crystal; space group; system; observed; functional; remark; result
TiZrSr2O6; Fm-3m, cubic; -; -; GGA-PBE; -; V/N 13.3 Å^3/atom
NbTaAg2O6; R3, rhombohedral; -; -; WC; -; computed energy band gap 1.54 eV
TiHfO4; P4/nbm, tetragonal; -; TiHfO4 (orthorhombic alpha-PbO2 type, disordered, Pbcn): formation enthalpy -2034 kJ/mol (powder, 298 K, oxide-melt solution calorimetry with tabulated oxide enthalpies); GGA-PBE; -; formation energy -3.26 eV per atom
RuZrP; Pnma, orthorhombic; (010)-oriented surface, 7.7 Å film; -; r²SCAN; doubtful: it includes the strain energy of another functional's geometry; γ_surf 2.43 J/m²
SnSrP; P4/nmm, tetragonal; (100)-oriented surface, 8.6 Å film; -; MACE-MPA-0 (machine-learned potential); -; γ_surf 0.64 J/m²
Al6P2As3Sb; Cm; -; -; HSE06@PBE; -; computed minimum vertical band gap 2.128 eV
Hf4CP4; I4/mmm, tetragonal; -; -; GGA-PBEsol; doubtful: the cell is unstable against strain in DFT; "C11 122.5 GPa; C12 143.1 GPa; C13 69.21 GPa; C33 104.8 GPa; C44 -70.81 GPa"
CSi3; R3m, rhombohedral; (11-20)-oriented surface, 4.9 Å film; -; LDA; -; work function Φ 5.23 eV